Computed values

- fluorite-type In₂Au: GGA-PBEsol cell volume per atom 23.3 A^3/atom [measured: volume = 22.91 Å³/atom (diffraction)]
- D03 GaFe₃ (space group No. 225): GGA-PBEsol formation energy per atom -0.13 eV/atom
- Nb₃Ta₂C₂N₃ (space group No. 38): WC DOS near EF (about ±0.2 eV) 0.495 states/eV per atom
- wurtzite ZnS (space group No. 186): GGA-PBE hole eff. mass (directional harmonic avg.) 0.426 m_0 [measured: hole mass = 1.4 m_e (along c, top)]